Ca2Sb2O7 (space group P-1); DFT-PBEsol; transverse wave speed c_T in a polycrystalline solid 2.630 km s⁻¹; θ_D from the mean sound velocity 357.4 K
RuN2 (space group Pnnm); DFT (r2SCAN); a-axis lattice constant 4.065 Å; b-axis length 4.888 Å; cell length c 2.711 Å; calculated density 7.959 g/cm3; nearest-neighbor distance averaged over all atoms 1.574 Å; vs measured: a = 4.073, b = 4.888, c = 2.707 Å (on the paper's own axes)
RbK2Br3 (space group P-3m1); DFT-PBEsol; lowest zone-centre optic mode frequency (negative when imaginary) 50.75 1/cm
Ca3PbF8 (space group Pm-3m); DFT (r2SCAN); calculated density 4.591 g/cm3; nearest-neighbor distance averaged over all atoms 2.397 Å; a-axis lattice constant 5.576 Å; mean Ca–neighbor distance (8 nearest neighbors) 2.387 Å; mean Pb–neighbor distance (8 nearest neighbors) 2.500 Å
Zr6C2O (space group P-31m); MACE-MPA-0 (machine-learned potential) (remark: without LO-TO splitting); highest-frequency Γ mode without LO–TO splitting 515 1/cm
YSeF (space group P63mc); DFT-PBEsol; direction-averaged hole mass m_h (harmonic mean) 1.679 m_0; shear modulus (VRH average) 28.36 GPa; E_VRH 75.59 GPa; C11 120.9 GPa; C12 52.88 GPa
ordered GaP0.4As0.6 (space group Imm2); r²SCAN0; computed minimum direct energy gap 2.698 eV; vs measured: GaP0.4As0.6 (alloy, F-43m): band gap = 1.91 eV (300 K)
Zr3PtAl3Si2 (space group P-62m); HSE12s+SOC; V/N 16.9 A^3/atom
MnAu2 (space group I4/mmm); HISS; V/N 17.3 A^3/atom
BaAgBi (space group P63/mmc); PET-OMAD-S (machine-learned potential); lowest zone-centre optic mode frequency (negative when imaginary) 28.52 1/cm
MgZnTe2 (space group I-42d), -0.5% biaxial strain in the (110) plane; DFT-PBEsol (remark: without LO-TO splitting); highest-frequency Γ mode without LO–TO splitting 256 1/cm
Pb2GeSSe2 (space group Imm2); DFT-PBEsol; lowest zone-centre optic mode frequency (negative when imaginary) -78.54 1/cm